Relaxed structures from a DFT study of interstitial Ag in LiNbO3 (R3c)

They can include metastable forms and reference structures, such as a clean host or a free molecule. Learned potentials proposed many of the starting structures, and made any amorphous part.

A periodic cell (AgLi16Nb16O48, charge +4, atomic moments summing to 0.9 μB), relaxed in r2SCAN with forces of up to 0.37 eV/Å left:
81
Lattice="-5.1376 -8.8986 0 -10.2753 0 0 -5.1376 -2.9662 -9.2559" pbc="T T T"
Li -12.86 -7.344 -9.254
Li -10.321 -3.002 -9.249
Li -7.66 -7.421 -8.659
Nb -17.973 -10.369 -8.495
Nb -12.85 -10.376 -8.531
Nb -10.273 -5.956 -8.505
Nb -15.417 -5.923 -8.488
O -9.406 -10.544 -7.696
O -14.406 -7.303 -7.663
O -9.595 -4.39 -7.678
O -14.526 -10.534 -7.624
O -12.125 -8.87 -7.61
O -17.327 -8.844 -7.56
O -9.26 -7.269 -7.576
O -11.945 -6.155 -7.642
O -6.789 -6.13 -7.554
O -14.746 -4.362 -7.643
O -6.758 -2.864 -7.624
O -11.845 -2.832 -7.637
Li -12.839 -4.461 -7.446
Li -10.196 -8.899 -6.926
Li -15.452 -8.84 -6.926
Li -7.75 -4.511 -6.917
Nb -12.813 -7.516 -6.272
Nb -10.23 -2.894 -6.27
Nb -5.253 -2.94 -6.281
Nb -7.713 -7.406 -6.084
O -13.637 -5.907 -5.407
O -11.221 -4.391 -5.376
O -13.725 -3.037 -5.391
O -16.108 -10.382 -5.284
O -10.966 -10.293 -5.333
O -13.856 -8.809 -5.329
O -8.739 -8.76 -5.265
O -16.307 -7.622 -5.256
O -11.227 -7.551 -5.273
O -8.385 -5.842 -5.277
O -6.107 -4.287 -5.295
O -8.595 -3.143 -5.325
Li -7.717 -10.285 -4.649
Li -10.216 -5.958 -4.615
Li -5.215 -5.949 -4.633
Li -7.701 -1.485 -4.554
Nb -12.887 -4.45 -4.455
Nb -15.327 -8.907 -3.899
Nb -10.325 -8.936 -3.885
Nb -7.76 -4.375 -3.894
O -4.259 -4.619 -3.096
O -11.989 -9.081 -3.01
O -6.819 -9.139 -3.028
O -14.739 -7.384 -2.962
O -9.655 -7.318 -3.014
O -6.723 -5.803 -3.021
O -11.981 -5.733 -2.955
O -9.395 -4.615 -2.98
O -12.215 -3.034 -2.963
O -7.03 -2.884 -3.004
O -9.284 -1.385 -2.99
O -4.171 -1.341 -2.964
Li -7.734 -7.422 -2.459
Li -12.863 -7.459 -2.275
Li -10.238 -2.956 -2.272
Li -5.176 -2.934 -2.327
Ag -12.877 -4.447 -1.721
Nb -10.188 -6.007 -1.583
Nb -5.315 -5.958 -1.64
Nb -7.705 -1.474 -1.557
Nb -2.523 -1.329 -1.624
O -13.499 -8.801 -0.695
O -8.436 -8.819 -0.673
O -11.269 -7.261 -0.678
O -6.144 -7.342 -0.689
O -8.553 -6.094 -0.673
O -13.742 -5.982 -0.708
O -5.815 -4.412 -0.694
O -3.493 -2.926 -0.72
O -8.719 -2.814 -0.668
O -11.208 -1.676 -0.675
O -6.03 -1.695 -0.679
O -10.973 -4.427 -0.646
Li -10.218 -0.011 -0.003

A periodic cell (AgLi16Nb16O48, charge +4, net moment 1 μB), relaxed in HSE06 with forces of up to 0.16 eV/Å left:
81
Lattice="-5.1376 -8.8986 0 -10.2753 0 0 -5.1376 -2.9662 -9.2559" pbc="T T T"
Li -5.16 -2.985 -9.195
Li -10.272 -2.989 -8.849
Nb -15.462 -5.973 -8.558
Nb -17.966 -10.432 -8.534
Nb -12.875 -10.408 -8.538
Nb -10.289 -5.956 -8.449
O -9.332 -10.672 -7.695
O -17.357 -8.901 -7.67
O -12.234 -8.887 -7.701
O -14.451 -7.3 -7.673
O -9.311 -7.305 -7.676
O -11.954 -6.176 -7.701
O -6.817 -6.206 -7.692
O -14.816 -4.47 -7.683
O -6.72 -2.826 -7.709
O -14.493 -10.656 -7.609
O -9.636 -4.458 -7.602
O -11.83 -2.832 -7.639
Li -10.297 -8.996 -7.169
Li -15.449 -8.964 -7.062
Li -12.869 -4.458 -6.99
Li -7.68 -4.473 -6.998
Nb -7.703 -7.473 -6.262
Nb -12.969 -7.427 -6.317
Nb -5.149 -3.035 -6.256
Nb -10.266 -2.987 -6.159
O -10.947 -10.376 -5.42
O -13.879 -8.764 -5.351
O -8.714 -8.79 -5.374
O -11.243 -7.617 -5.41
O -8.347 -5.952 -5.351
O -13.494 -5.943 -5.381
O -6.178 -4.324 -5.386
O -13.81 -3.24 -5.361
O -16.09 -10.371 -5.31
O -16.363 -7.671 -5.346
O -11.298 -4.324 -5.337
O -8.663 -3.206 -5.279
Li -15.412 -5.911 -4.698
Li -10.293 -5.932 -4.652
Li -12.911 -1.552 -4.729
Li -7.681 -1.561 -4.676
Nb -10.402 -8.834 -4.206
Nb -15.413 -8.933 -4.022
Nb -7.716 -4.589 -3.968
Nb -12.793 -4.477 -3.952
O -11.883 -9.176 -3.056
O -6.705 -5.826 -3.061
O -4.217 -4.76 -3.095
O -9.283 -1.358 -3.065
O -6.806 -9.133 -3.047
O -9.7 -7.516 -3.037
O -14.775 -7.437 -3.041
O -11.842 -5.799 -3.048
O -9.329 -4.754 -3.042
O -12.258 -2.955 -3.034
O -6.992 -2.978 -3.042
O -4.248 -1.382 -3.01
Li -12.794 -7.446 -2.394
Li -7.776 -7.391 -2.383
Li -10.287 -3.08 -2.368
Ag -5.151 -2.974 -2.16
Li -10.314 -8.905 -1.69
Nb -5.089 -6.119 -1.673
Nb -7.873 -1.477 -1.663
Nb -2.485 -1.389 -1.699
Nb -10.293 -5.97 -1.607
O -5.777 -4.367 -0.859
O -11.251 -7.37 -0.751
O -8.75 -2.83 -0.758
O -3.664 -2.846 -0.83
O -13.515 -8.902 -0.73
O -8.464 -8.92 -0.743
O -6.157 -7.273 -0.729
O -13.784 -6.201 -0.726
O -8.66 -6.214 -0.742
O -10.926 -4.46 -0.736
O -11.26 -1.726 -0.708
O -6.073 -1.613 -0.716
Li -12.863 -4.514 -0.087
Li -7.743 -4.488 -0.137

A periodic cell (AgLi16Nb16O48, charge +3, net moment 2 μB), relaxed in HSE06 with forces of up to 0.16 eV/Å left:
81
Lattice="-5.1376 -8.8986 0 -10.2753 0 0 -5.1376 -2.9662 -9.2559" pbc="T T T"
Li -15.414 -3.001 -9.221
Li -10.264 -3.012 -8.861
Nb -17.969 -10.438 -8.55
Nb -15.434 -5.984 -8.562
Nb -12.863 -10.426 -8.543
Nb -10.283 -5.981 -8.488
O -9.329 -10.677 -7.702
O -17.342 -8.912 -7.688
O -12.227 -8.91 -7.696
O -14.432 -7.305 -7.674
O -9.293 -7.306 -7.681
O -11.943 -6.183 -7.708
O -6.795 -6.206 -7.694
O -14.797 -4.477 -7.678
O -11.835 -2.847 -7.653
O -6.723 -2.846 -7.7
O -14.49 -10.663 -7.625
O -9.652 -4.469 -7.632
Li -10.278 -8.988 -7.156
Li -15.431 -8.967 -7.028
Li -12.853 -4.484 -7.006
Li -7.711 -4.484 -6.999
Nb -7.69 -7.466 -6.278
Nb -12.932 -7.447 -6.292
Nb -5.145 -3.047 -6.26
Nb -10.285 -2.99 -6.176
O -10.94 -10.392 -5.414
O -13.859 -8.775 -5.356
O -8.708 -8.79 -5.412
O -16.351 -7.675 -5.354
O -11.221 -7.629 -5.416
O -13.491 -5.95 -5.377
O -8.349 -5.961 -5.371
O -6.165 -4.333 -5.372
O -16.085 -10.382 -5.316
O -11.302 -4.338 -5.34
O -13.812 -3.236 -5.35
O -8.669 -3.235 -5.326
Li -10.283 -5.952 -4.672
Li -15.404 -5.933 -4.674
Li -7.7 -1.574 -4.685
Li -2.634 -1.537 -4.67
Nb -10.35 -8.864 -4.19
Nb -15.425 -8.922 -3.98
Nb -7.73 -4.582 -3.966
Nb -12.79 -4.492 -3.959
O -11.852 -9.186 -3.061
O -9.702 -7.491 -3.05
O -9.357 -4.769 -3.063
O -4.228 -4.75 -3.093
O -7.107 -2.985 -3.084
O -9.282 -1.35 -3.055
O -4.156 -1.291 -3.065
O -6.777 -9.143 -3.031
O -14.776 -7.428 -3.048
O -11.865 -5.808 -3.039
O -6.716 -5.824 -3.043
O -12.247 -2.971 -3.034
Li -12.817 -7.455 -2.385
Li -7.761 -7.434 -2.37
Li -10.281 -3.073 -2.377
Ag -5.136 -3.003 -2.243
Li -10.298 -8.919 -1.699
Nb -7.841 -1.506 -1.672
Nb -2.499 -1.447 -1.659
Nb -5.123 -6.088 -1.632
Nb -10.28 -5.976 -1.617
O -11.235 -7.383 -0.758
O -5.776 -4.46 -0.768
O -8.725 -2.844 -0.751
O -3.585 -2.846 -0.77
O -6.038 -1.671 -0.786
O -13.494 -8.917 -0.745
O -8.455 -8.925 -0.747
O -6.15 -7.32 -0.734
O -13.782 -6.217 -0.737
O -8.653 -6.215 -0.743
O -10.917 -4.464 -0.741
O -11.224 -1.718 -0.718
Li -12.854 -4.519 -0.095
Li -7.722 -4.504 -0.094

A periodic cell (AgLi16Nb16O48, charge +2, net moment 1 μB), relaxed in HSE06 with forces of up to 0.16 eV/Å left:
81
Lattice="-5.1376 -8.8986 0 -10.2753 0 0 -5.1376 -2.9662 -9.2559" pbc="T T T"
Li -5.161 -2.982 -9.24
Li -10.315 -3.003 -8.851
Nb -12.878 -10.428 -8.557
Nb -15.428 -5.967 -8.567
Nb -17.993 -10.419 -8.55
Nb -10.295 -5.948 -8.532
O -9.35 -10.654 -7.685
O -17.355 -8.895 -7.69
O -12.231 -8.913 -7.702
O -14.445 -7.305 -7.682
O -9.294 -7.267 -7.701
O -11.942 -6.205 -7.725
O -6.793 -6.188 -7.69
O -14.798 -4.465 -7.671
O -6.731 -2.841 -7.7
O -14.502 -10.653 -7.632
O -9.666 -4.454 -7.626
O -11.864 -2.816 -7.631
Li -10.283 -8.943 -7.16
Li -15.449 -8.962 -7.006
Li -12.846 -4.498 -6.994
Li -7.722 -4.475 -6.993
Nb -12.933 -7.459 -6.309
Nb -7.692 -7.439 -6.276
Nb -5.152 -3.027 -6.253
Nb -10.296 -2.991 -6.175
O -10.958 -10.391 -5.392
O -13.869 -8.769 -5.357
O -8.726 -8.775 -5.423
O -16.368 -7.663 -5.355
O -11.227 -7.629 -5.418
O -13.478 -5.942 -5.426
O -8.358 -5.943 -5.368
O -11.297 -4.345 -5.354
O -6.166 -4.321 -5.367
O -16.099 -10.384 -5.32
O -13.824 -3.228 -5.334
O -8.671 -3.222 -5.33
Li -15.399 -5.952 -4.682
Li -10.291 -5.943 -4.667
Li -2.627 -1.518 -4.678
Li -7.721 -1.563 -4.634
Nb -10.343 -8.849 -4.18
Nb -12.803 -4.515 -3.955
Nb -7.734 -4.542 -3.953
Nb -15.421 -8.947 -3.941
O -11.823 -5.825 -3.055
O -4.153 -4.927 -3.137
O -9.359 -4.751 -3.051
O -7.157 -2.953 -3.08
O -4.154 -1.255 -3.077
O -11.85 -9.169 -3.033
O -6.796 -9.149 -3.032
O -14.794 -7.468 -3.011
O -9.692 -7.48 -3.049
O -6.72 -5.805 -3.047
O -12.266 -2.985 -3.02
O -9.29 -1.345 -3.038
Li -12.84 -7.448 -2.384
Li -7.748 -7.427 -2.384
Li -10.264 -3.037 -2.367
Ag -5.116 -2.993 -2.387
Li -10.298 -8.927 -1.682
Nb -10.296 -5.961 -1.615
Nb -5.139 -6.05 -1.625
Nb -7.773 -1.476 -1.594
Nb -2.521 -1.467 -1.65
O -5.781 -4.433 -0.803
O -3.601 -2.813 -0.77
O -13.545 -8.872 -0.744
O -8.466 -8.92 -0.743
O -11.248 -7.366 -0.749
O -6.168 -7.309 -0.74
O -13.797 -6.185 -0.718
O -8.662 -6.204 -0.744
O -10.933 -4.455 -0.738
O -8.73 -2.829 -0.735
O -11.227 -1.711 -0.715
O -6.125 -1.56 -0.641
Li -12.875 -4.481 -0.067
Li -7.71 -4.494 -0.106

A periodic cell (AgLi16Nb16O48, charge +1), relaxed in HSE06:
81
Lattice="-5.1376 -8.8986 0 -10.2753 0 0 -5.1376 -2.9662 -9.2559" pbc="T T T"
Li -10.305 -3.001 -8.859
Nb -17.995 -10.419 -8.565
Nb -12.864 -10.43 -8.565
Nb -15.42 -5.956 -8.577
Nb -10.287 -5.96 -8.579
O -9.347 -10.651 -7.692
O -17.343 -8.898 -7.701
O -12.228 -8.916 -7.694
O -14.434 -7.291 -7.686
O -9.275 -7.257 -7.702
O -11.934 -6.195 -7.73
O -6.78 -6.179 -7.683
O -14.79 -4.456 -7.671
O -6.729 -2.845 -7.691
O -14.494 -10.65 -7.639
O -9.685 -4.451 -7.645
O -11.865 -2.824 -7.643
Li -10.272 -8.926 -7.144
Li -15.43 -8.956 -6.97
Li -12.84 -4.51 -7.001
Li -7.751 -4.472 -6.998
Nb -12.906 -7.45 -6.303
Nb -7.685 -7.43 -6.292
Nb -5.156 -3.026 -6.262
Nb -10.301 -2.993 -6.194
O -8.721 -8.773 -5.456
O -10.95 -10.384 -5.401
O -13.851 -8.758 -5.374
O -16.362 -7.656 -5.366
O -11.211 -7.618 -5.422
O -13.476 -5.927 -5.424
O -8.366 -5.946 -5.372
O -6.162 -4.317 -5.36
O -8.671 -3.238 -5.363
O -16.085 -10.384 -5.336
O -11.3 -4.343 -5.344
O -13.821 -3.215 -5.34
Li -7.731 -10.386 -4.653
Li -15.392 -5.973 -4.663
Li -10.29 -5.949 -4.664
Li -7.745 -1.548 -4.652
Nb -10.298 -8.852 -4.16
Nb -12.804 -4.512 -3.953
Nb -15.424 -8.928 -3.915
Nb -7.758 -4.547 -3.95
O -9.705 -7.426 -3.06
O -4.149 -4.955 -3.118
O -9.393 -4.752 -3.062
O -7.307 -2.959 -3.077
O -4.055 -1.107 -3.073
O -11.829 -9.174 -3.044
O -6.759 -9.134 -3.015
O -14.781 -7.46 -3.009
O -11.845 -5.815 -3.04
O -6.733 -5.801 -3.028
O -12.259 -2.975 -3.026
O -9.29 -1.331 -3.028
Ag -5.121 -3.01 -2.879
Li -12.863 -7.455 -2.376
Li -7.731 -7.461 -2.37
Li -10.272 -3.008 -2.371
Li -10.279 -8.946 -1.684
Nb -10.289 -5.96 -1.614
Nb -5.157 -5.994 -1.595
Nb -7.739 -1.504 -1.613
Nb -2.564 -1.518 -1.612
O -11.231 -7.373 -0.751
O -13.507 -8.887 -0.75
O -8.459 -8.909 -0.73
O -6.169 -7.316 -0.738
O -13.788 -6.194 -0.716
O -8.66 -6.188 -0.735
O -10.934 -4.452 -0.734
O -5.781 -4.487 -0.702
O -8.716 -2.828 -0.721
O -3.546 -2.807 -0.697
O -11.211 -1.711 -0.724
O -6.074 -1.611 -0.707
Li -7.704 -4.491 -0.057
Li -12.872 -4.482 -0.049
Li -10.287 -0.021 -0.047

A periodic cell (AgLi16Nb16O48, net moment 1 μB), relaxed in HSE06:
81
Lattice="-5.1376 -8.8986 0 -10.2753 0 0 -5.1376 -2.9662 -9.2559" pbc="T T T"
Li -10.297 -3.011 -8.866
Nb -17.979 -10.454 -8.61
Nb -12.865 -10.424 -8.562
Nb -15.411 -6.001 -8.631
Nb -10.286 -5.957 -8.578
O -9.347 -10.646 -7.681
O -17.373 -8.908 -7.68
O -12.217 -8.918 -7.685
O -14.425 -7.309 -7.685
O -9.284 -7.261 -7.705
O -11.931 -6.195 -7.723
O -6.785 -6.162 -7.677
O -6.739 -2.843 -7.691
O -14.497 -10.649 -7.639
O -14.828 -4.48 -7.631
O -9.676 -4.454 -7.639
O -11.862 -2.84 -7.64
Li -10.254 -8.933 -7.154
Li -15.442 -8.964 -6.985
Li -12.856 -4.523 -7.013
Li -7.736 -4.478 -6.994
Nb -12.912 -7.453 -6.297
Nb -7.647 -7.432 -6.339
Nb -5.109 -3.038 -6.322
Nb -10.309 -2.997 -6.191
O -10.942 -10.37 -5.392
O -13.843 -8.77 -5.367
O -8.716 -8.711 -5.404
O -16.337 -7.655 -5.375
O -11.223 -7.609 -5.408
O -13.486 -5.929 -5.42
O -8.363 -5.938 -5.365
O -8.68 -3.224 -5.363
O -16.093 -10.384 -5.336
O -11.294 -4.353 -5.337
O -6.178 -4.264 -5.309
O -13.803 -3.213 -5.342
Li -7.733 -10.362 -4.653
Li -15.396 -5.954 -4.674
Li -10.271 -5.973 -4.656
Li -7.739 -1.569 -4.655
Nb -10.308 -8.909 -4.211
Nb -7.734 -4.58 -3.998
Nb -15.426 -8.919 -3.915
Nb -12.807 -4.509 -3.948
O -4.157 -4.936 -3.113
O -9.4 -4.743 -3.055
O -4.052 -1.114 -3.067
O -11.85 -9.164 -3.005
O -6.764 -9.127 -3.017
O -14.775 -7.452 -3.011
O -9.732 -7.423 -3.013
O -11.867 -5.815 -3.033
O -6.726 -5.819 -3.027
O -12.255 -2.974 -3.025
O -7.352 -2.969 -3.038
O -9.309 -1.323 -3.023
Ag -5.161 -2.999 -2.906
Li -12.856 -7.461 -2.361
Li -7.751 -7.469 -2.388
Li -10.255 -3.015 -2.378
Li -10.294 -8.896 -1.711
Nb -10.242 -5.974 -1.673
Nb -7.697 -1.502 -1.656
Nb -5.165 -5.992 -1.596
Nb -2.577 -1.519 -1.611
O -13.512 -8.881 -0.735
O -8.463 -8.909 -0.725
O -11.242 -7.338 -0.71
O -6.164 -7.32 -0.732
O -13.799 -6.186 -0.718
O -8.641 -6.187 -0.728
O -10.925 -4.453 -0.729
O -5.792 -4.486 -0.701
O -8.716 -2.781 -0.674
O -3.545 -2.817 -0.696
O -11.221 -1.705 -0.731
O -6.055 -1.608 -0.695
Li -12.856 -4.504 -0.06
Li -7.708 -4.475 -0.056
Li -10.275 -0.038 -0.062

A periodic cell (AgLi16Nb16O48, charge -1), relaxed in HSE06 with forces of up to 0.13 eV/Å left:
81
Lattice="-5.1376 -8.8986 0 -10.2753 0 0 -5.1376 -2.9662 -9.2559" pbc="T T T"
Li -10.293 -3.015 -8.867
Nb -15.404 -6.016 -8.658
Nb -17.97 -10.48 -8.644
Nb -12.867 -10.42 -8.563
Nb -10.289 -5.954 -8.579
O -9.349 -10.653 -7.678
O -17.397 -8.92 -7.657
O -12.208 -8.92 -7.68
O -14.415 -7.324 -7.684
O -9.297 -7.265 -7.709
O -11.933 -6.191 -7.717
O -6.791 -6.167 -7.679
O -6.751 -2.844 -7.691
O -14.5 -10.645 -7.638
O -14.851 -4.494 -7.601
O -9.668 -4.456 -7.637
O -11.857 -2.856 -7.638
Li -10.241 -8.948 -7.145
Li -15.457 -8.965 -6.994
Li -12.873 -4.525 -7.017
Li -7.724 -4.493 -6.985
Nb -7.628 -7.437 -6.368
Nb -5.087 -3.033 -6.351
Nb -12.92 -7.456 -6.296
Nb -10.316 -2.998 -6.192
O -10.94 -10.358 -5.396
O -13.837 -8.78 -5.362
O -8.722 -8.682 -5.377
O -16.32 -7.657 -5.377
O -11.231 -7.599 -5.403
O -13.493 -5.932 -5.416
O -8.362 -5.929 -5.371
O -8.687 -3.212 -5.366
O -16.101 -10.386 -5.334
O -11.289 -4.36 -5.332
O -6.184 -4.235 -5.282
O -13.789 -3.217 -5.338
Li -7.743 -10.35 -4.657
Li -10.25 -5.979 -4.654
Li -15.405 -5.942 -4.681
Li -7.725 -1.579 -4.654
Nb -10.307 -8.917 -4.229
Nb -7.72 -4.596 -4.029
Nb -15.43 -8.913 -3.916
Nb -12.81 -4.506 -3.949
O -4.16 -4.925 -3.11
O -9.403 -4.743 -3.053
O -4.051 -1.121 -3.061
O -11.854 -9.16 -3.001
O -6.768 -9.12 -3.017
O -14.77 -7.45 -3.01
O -9.734 -7.421 -2.996
O -11.878 -5.819 -3.035
O -6.716 -5.829 -3.026
O -12.252 -2.974 -3.022
O -7.373 -2.97 -3.018
O -9.322 -1.321 -3.024
Ag -5.18 -2.993 -2.927
Li -12.852 -7.47 -2.356
Li -7.758 -7.466 -2.396
Li -10.244 -3.026 -2.372
Li -10.304 -8.873 -1.719
Nb -10.221 -5.971 -1.702
Nb -7.679 -1.51 -1.682
Nb -5.172 -5.99 -1.597
Nb -2.587 -1.52 -1.612
O -13.513 -8.872 -0.737
O -8.467 -8.908 -0.722
O -11.242 -7.317 -0.681
O -6.157 -7.324 -0.726
O -13.804 -6.176 -0.722
O -8.627 -6.188 -0.725
O -5.801 -4.485 -0.7
O -10.926 -4.447 -0.734
O -3.542 -2.824 -0.694
O -11.228 -1.694 -0.734
O -6.04 -1.611 -0.693
O -8.716 -2.753 -0.643
Li -12.84 -4.512 -0.054
Li -7.716 -4.467 -0.054
Li -10.261 -0.047 -0.058

A periodic cell (AgLi16Nb16O48, net moment 1 μB), relaxed in HSE06 with forces of up to 0.16 eV/Å left:
81
Lattice="-5.1376 -8.8986 0 -10.2753 0 0 -5.1376 -2.9662 -9.2559" pbc="T T T"
Li -10.303 -2.999 -8.864
Nb -17.988 -10.414 -8.571
Nb -12.869 -10.397 -8.615
Nb -15.42 -5.96 -8.578
Nb -10.292 -5.968 -8.585
O -9.338 -10.659 -7.683
O -14.486 -10.645 -7.656
O -17.337 -8.897 -7.692
O -12.231 -8.899 -7.704
O -14.436 -7.29 -7.683
O -9.278 -7.259 -7.696
O -11.932 -6.18 -7.717
O -6.782 -6.177 -7.679
O -14.788 -4.459 -7.673
O -9.672 -4.45 -7.661
O -6.729 -2.824 -7.721
O -11.861 -2.829 -7.642
Li -10.274 -8.935 -7.153
Li -15.423 -8.967 -6.975
Li -12.835 -4.498 -6.992
Li -7.744 -4.445 -7.006
Nb -12.903 -7.449 -6.299
Nb -7.684 -7.427 -6.286
Nb -5.172 -3.018 -6.282
Nb -10.286 -2.997 -6.213
O -8.717 -8.777 -5.456
O -10.963 -10.366 -5.413
O -13.85 -8.758 -5.372
O -16.361 -7.651 -5.358
O -11.211 -7.612 -5.413
O -8.379 -5.954 -5.37
O -13.483 -5.928 -5.43
O -11.264 -4.34 -5.374
O -6.17 -4.328 -5.38
O -8.635 -3.23 -5.375
O -16.078 -10.389 -5.344
O -13.867 -3.194 -5.321
Li -7.745 -1.554 -4.666
Li -2.588 -1.492 -4.652
Li -15.389 -5.952 -4.649
Li -10.31 -5.946 -4.63
Nb -10.298 -8.862 -4.162
Nb -12.784 -4.464 -3.992
Nb -7.765 -4.535 -3.961
Nb -15.43 -8.938 -3.914
O -9.685 -7.448 -3.063
O -4.164 -5.037 -3.066
O -9.393 -4.74 -3.069
O -7.291 -2.955 -3.074
O -4.068 -1.131 -3.077
O -11.831 -9.175 -3.04
O -6.772 -9.129 -3.024
O -14.783 -7.504 -2.984
O -11.813 -5.859 -2.974
O -6.742 -5.794 -3.038
O -12.231 -2.937 -3.034
O -9.291 -1.349 -3.029
Ag -5.095 -3.058 -2.898
Li -12.867 -7.435 -2.364
Li -7.729 -7.437 -2.35
Li -10.272 -3.013 -2.365
Li -10.276 -8.95 -1.685
Nb -10.361 -5.964 -1.654
Nb -5.143 -5.951 -1.619
Nb -7.739 -1.505 -1.615
Nb -2.561 -1.528 -1.618
O -6.175 -7.311 -0.761
O -8.672 -6.204 -0.755
O -13.514 -8.897 -0.744
O -8.467 -8.924 -0.741
O -11.235 -7.401 -0.73
O -13.798 -6.199 -0.67
O -5.798 -4.471 -0.677
O -10.931 -4.441 -0.727
O -8.712 -2.831 -0.718
O -3.539 -2.818 -0.697
O -11.211 -1.708 -0.719
O -6.073 -1.611 -0.709
Li -5.169 -8.894 -0.053
Li -7.724 -4.514 -0.071
Li -12.867 -4.491 -0.045

A periodic cell (AgLi16Nb16O48, charge +3), relaxed in HSE06 with forces of up to 0.12 eV/Å left:
81
Lattice="-5.1376 -8.8986 0 -10.2753 0 0 -5.1376 -2.9662 -9.2559" pbc="T T T"
Li -5.175 -2.978 -9.21
Li -10.316 -2.978 -8.837
Nb -12.885 -10.423 -8.551
Nb -15.444 -5.967 -8.565
Nb -17.986 -10.423 -8.535
Nb -10.298 -5.928 -8.493
O -9.35 -10.655 -7.682
O -17.368 -8.89 -7.679
O -12.229 -8.902 -7.71
O -14.456 -7.311 -7.681
O -9.308 -7.268 -7.702
O -11.948 -6.207 -7.722
O -6.805 -6.195 -7.694
O -14.808 -4.467 -7.679
O -6.724 -2.832 -7.711
O -14.499 -10.652 -7.619
O -9.641 -4.448 -7.606
O -11.855 -2.802 -7.61
Li -10.29 -8.958 -7.174
Li -15.464 -8.966 -7.04
Li -12.858 -4.477 -6.988
Li -7.689 -4.475 -6.994
Nb -12.96 -7.453 -6.333
Nb -7.692 -7.454 -6.261
Nb -5.149 -3.027 -6.251
Nb -10.272 -2.996 -6.158
O -10.958 -10.386 -5.401
O -13.876 -8.774 -5.352
O -8.726 -8.781 -5.389
O -16.369 -7.673 -5.353
O -11.242 -7.631 -5.413
O -13.471 -5.947 -5.433
O -8.347 -5.941 -5.354
O -11.284 -4.344 -5.356
O -6.169 -4.326 -5.385
O -13.813 -3.242 -5.35
O -16.096 -10.383 -5.309
O -8.658 -3.204 -5.287
Li -15.397 -5.938 -4.714
Li -10.285 -5.936 -4.657
Li -12.906 -1.547 -4.721
Li -7.692 -1.564 -4.628
Nb -10.383 -8.835 -4.194
Nb -15.39 -8.974 -3.982
Nb -7.707 -4.561 -3.956
Nb -12.803 -4.511 -3.955
O -4.146 -4.933 -3.156
O -6.815 -9.149 -3.054
O -11.798 -5.822 -3.065
O -6.705 -5.825 -3.066
O -7.011 -2.967 -3.052
O -9.276 -1.36 -3.051
O -11.869 -9.171 -3.026
O -14.788 -7.484 -3.009
O -9.686 -7.515 -3.036
O -9.321 -4.744 -3.035
O -12.269 -2.978 -3.026
O -4.238 -1.358 -3.036
Li -12.809 -7.445 -2.39
Li -7.76 -7.399 -2.386
Li -10.263 -3.057 -2.367
Ag -5.132 -2.977 -2.23
Li -10.317 -8.924 -1.672
Nb -5.099 -6.104 -1.675
Nb -2.491 -1.41 -1.704
Nb -10.301 -5.966 -1.61
Nb -7.785 -1.45 -1.567
O -5.771 -4.362 -0.899
O -3.671 -2.828 -0.846
O -13.57 -8.857 -0.733
O -8.467 -8.926 -0.746
O -11.257 -7.361 -0.744
O -6.167 -7.279 -0.738
O -13.794 -6.177 -0.719
O -8.661 -6.214 -0.746
O -10.933 -4.458 -0.739
O -8.745 -2.823 -0.746
O -11.257 -1.725 -0.711
O -6.166 -1.518 -0.578
Li -7.725 -4.487 -0.152
Li -12.881 -4.489 -0.077

A periodic cell (AgLi16Nb16O48, charge +5), relaxed in DD-RSH-CAM with forces of up to 0.14 eV/Å left:
81
Lattice="-5.1376 -8.8986 0 -10.2753 0 0 -5.1376 -2.9662 -9.2559" pbc="T T T"
Li -5.125 -2.994 -9.122
Li -10.201 -2.929 -8.824
Nb -17.952 -10.45 -8.551
Nb -15.466 -5.952 -8.556
Nb -12.854 -10.392 -8.519
Nb -10.294 -5.936 -8.424
O -9.301 -10.709 -7.707
O -17.385 -8.901 -7.687
O -12.247 -8.881 -7.681
O -14.423 -7.281 -7.682
O -9.307 -7.258 -7.658
O -6.791 -6.213 -7.688
O -11.942 -6.126 -7.659
O -14.836 -4.467 -7.664
O -6.694 -2.797 -7.69
O -14.464 -10.663 -7.592
O -9.655 -4.431 -7.603
O -11.795 -2.812 -7.647
Li -10.296 -9.018 -7.224
Li -15.454 -8.966 -7.13
Li -7.661 -4.467 -6.99
Li -12.869 -4.391 -6.989
Nb -7.715 -7.477 -6.281
Nb -13.011 -7.374 -6.31
Nb -10.258 -2.993 -6.158
Nb -5.155 -3.025 -6.246
O -10.907 -10.344 -5.418
O -8.739 -8.742 -5.399
O -11.267 -7.537 -5.424
O -8.314 -5.947 -5.359
O -6.187 -4.293 -5.377
O -16.084 -10.37 -5.306
O -13.88 -8.735 -5.348
O -16.38 -7.7 -5.335
O -13.538 -5.93 -5.335
O -11.33 -4.272 -5.298
O -13.829 -3.235 -5.34
O -8.682 -3.221 -5.267
Li -18.062 -10.427 -4.808
Li -7.684 -1.561 -4.775
Li -5.193 -5.915 -4.747
Li -10.298 -5.857 -4.643
Nb -10.463 -8.744 -4.265
Nb -15.435 -8.95 -4.067
Nb -7.719 -4.623 -3.969
Nb -12.814 -4.453 -3.936
O -11.846 -9.199 -3.089
O -9.728 -7.49 -3.052
O -14.767 -7.448 -3.061
O -6.694 -5.832 -3.05
O -9.326 -4.787 -3.051
O -9.271 -1.347 -3.079
O -4.083 -1.162 -3.085
O -6.763 -9.165 -2.996
O -11.889 -5.756 -3.032
O -4.303 -4.638 -2.992
O -12.286 -2.963 -3.002
O -6.99 -3.036 -3.023
Li -12.759 -7.464 -2.376
Li -7.797 -7.403 -2.389
Li -10.314 -3.128 -2.351
Ag -5.194 -3.047 -2.147
Li -10.311 -8.897 -1.708
Nb -5.073 -6.229 -1.712
Nb -7.904 -1.52 -1.72
Nb -2.448 -1.404 -1.654
Nb -10.281 -5.976 -1.609
O -3.714 -2.858 -0.869
O -6.017 -1.786 -0.884
O -11.238 -7.37 -0.768
O -13.787 -6.256 -0.751
O -8.751 -2.829 -0.76
O -8.437 -8.951 -0.72
O -13.422 -8.949 -0.737
O -6.153 -7.298 -0.72
O -8.673 -6.244 -0.73
O -10.896 -4.469 -0.734
O -11.232 -1.745 -0.686
O -5.864 -4.588 -0.594
Li -12.84 -4.564 -0.127
Li -7.846 -4.511 -0.103
